Simulation summary

CoMn₂Ni (space group #123), lattice fixed to that of CoPt₂Ni by GGA-PBEsol -> magnetic moment 2.17 Bohr magnetons per atom
Co₅Fe₄ (space group #139), lattice fixed to that of Fe₄Pd₅ by r²SCAN -> magnetic moment 2.41 Bohr magnetons per atom
Co₅Cu₄La₂Ni (space group #65) by r²SCAN -> magnetic moment 0.60 Bohr magnetons per atom
Ta2AlCo5 (space group C222) by r²SCAN -> magnetic moment 0.45 Bohr magnetons per atom
Au₂Mn (space group #139) by BLYP -> magnetic moment 1.36 Bohr magnetons per atom [measured: saturation moment per atom 1.13 μB (tetragonal, in a saturating field, field-induced ferromagnetic state, fields up to 300 kOe, pulsed-field magnetization)]
Fe4Al3 (space group I4/mmm), +1.5% uniaxial strain along [001] by r²SCAN -> magnetic moment 1.34 Bohr magnetons per atom
MnCo2Sn (space group Fm-3m) by LDA -> magnetic moment 1.26 Bohr magnetons per atom [measured: saturation moment per atom 1.27 μB]
CoNiFe (space group Imm2) by r²SCAN -> magnetic moment 1.78 Bohr magnetons per atom [measured: Fe0.3333Co0.3333Ni0.3333 (alloy, Fm-3m): saturation moment per atom 1.7 μB (5 K, SQUID magnetometry)]
Au₄Co₃ (space group #139) by r²SCAN (remark: doubtful: it relaxed to a cell whose proportions differ from the given one's by over 8%) -> magnetic moment 0.85 Bohr magnetons per atom
CoPtF6 (space group R-3), +0.8% biaxial strain in the (10-10) plane by HSE -> magnetic moment 0.38 Bohr magnetons per atom
NbRh₄Sn₂V (space group #65) by optPBE-vdW (remark: not the ground state) -> magnetic moment 0.24 Bohr magnetons per atom
Cu₄InMn (space group #216), +3% axial strain in the [110] direction by LDA -> magnetic moment 0.66 Bohr magnetons per atom
Cu₃Nb₂O₈ (space group #2) by GGA-PBEsol (remark: not the ground state; doubtful: two programs disagree under PBEsol) -> magnetic moment 0.21 Bohr magnetons per atom
Ca₂I₆Mn (space group #162) by rVV10 -> magnetic moment 0.56 Bohr magnetons per atom
TlCoF6 (space group R-3) by r2SCAN+rVV10 -> magnetic moment 0.50 Bohr magnetons per atom
MnS₂Sc₂Se₂ (space group #1) by LDA+U -> magnetic moment 0.71 Bohr magnetons per atom